{"formula": "NaBiTi2O6", "sg": "R3", "xc": "HSE06", "calculated least direct gap [eV]": 4.28, "density [g/cm³]": 6.01, "experiment": "Na0.5Bi0.5TiO3 (alloy, R3c): optical gap 3.03 eV (ceramic, UV-visible); Na0.5Bi0.5TiO3 (alloy, rhombohedral perovskite, R3c): density 6.01 g/cm³ (ceramic, X-ray density, powder XRD Rietveld)"}
{"formula": "NaHS·H2O", "sg": "C2/m", "xc": "HSE06", "calculated least direct gap [eV]": 4.78}
{"formula": "NaSn2(AsO4)3", "sg": "R-3c", "xc": "r2SCAN+rVV10", "calculated least direct gap [eV]": 2.96}
{"formula": "CsVB2O6", "sg": "Cc", "xc": "HSE06", "calculated least direct gap [eV]": 4.14}
{"formula": "LiCuS", "sg": "R-3m", "xc": "HSE06", "calculated least direct gap [eV]": 2.35, "density [g/cm³]": 3.88, "energy above competing phases [meV/atom]": 17}
{"formula": "F4FeTl", "sg": "P4/mmm", "xc": "HSE06", "calculated least direct gap [eV]": 4.66}
{"formula": "OF2", "sg": "Pnma", "xc": "HSE06", "calculated least direct gap [eV]": 5.53}
{"formula": "B1 AlN", "xc": "HSE06", "calculated least direct gap [eV]": 7.35, "density [g/cm³]": 4.16, "energy above competing phases [meV/atom]": 145, "experiment": "AlN (F-43m): smallest direct gap 5.93 eV (film, spectroscopic ellipsometry); AlN (P63mc): density 3.3 g/cm³ (ceramic, 99% purity)"}